Formula; Symmetry; observed; Method; Result
tetragonal FeZn₂Ga; I4/mmm; -; DFT-r2SCAN; "Ga 4p electron count per atom (filled states) 3.0; DOS-weighted average of E − EF over occupied Ga 4p states -4.24 eV"
monoclinic CuCrP₂S₆; P2₁/c; CuCrP2S6 (Pc): volume 19.53 Å³/atom (diffraction); r²SCAN+rVV10; mean atomic volume 20 Å3/atom
cubic ScAuZnGa; F-43m; -; DFT-r2SCAN; "reflectance (λ = 450 nm) 59 %; reflectance (λ = 550 nm) 57 %; reflectance (λ = 633 nm) 65 %; reflectance (λ = 650 nm) 66 %"
orthorhombic PdPtB; Pmn2₁; -; DFT-r2SCAN; "Bader partial charge averaged over Pd sites 0.02 e; Bader partial charge averaged over Pt sites -0.38 e; Bader partial charge averaged over B sites 0.36 e"
Tl4Sb2S5; Cm; -; r²SCAN+rVV10; "Tl 6s electron count per atom (filled states) 1.8; occupied Tl 6s band centre relative to the VBM -4.63 eV; Tl 6p electron count per atom (filled states) 1.0; Sb 5s electron count per atom (filled states) 1.7; occupied Sb 5s band centre relative to the VBM -8.92 eV; Sb 5p electron count per atom (filled states) 2.5"
monoclinic Pt₂IrO₆; C2/m; -; r²SCAN+rVV10; "single-crystal elastic constant C44 65.5 GPa; single-crystal elastic constant C55 92.6 GPa; single-crystal elastic constant C66 85.5 GPa; single-crystal elastic constant C15 89.1 GPa; single-crystal elastic constant C25 39.6 GPa; single-crystal elastic constant C35 80.6 GPa"
triclinic Bi₄Ta₂O₁₁; P-1; -; DFT-r2SCAN; "mh* (11° from b) 2.5 m_e; hole effective mass along a direction 17° from [1−11] 8.9 m_e; effective hole mass along a direction tilted 25° from the normal to the b–c plane 14 m_e"
ScMg3Cu8; R3m; -; DFT-r2SCAN; "spectral extent of optical hyperbolicity 0.00 eV; interband ε2 averaged over 800–2500 nm 42"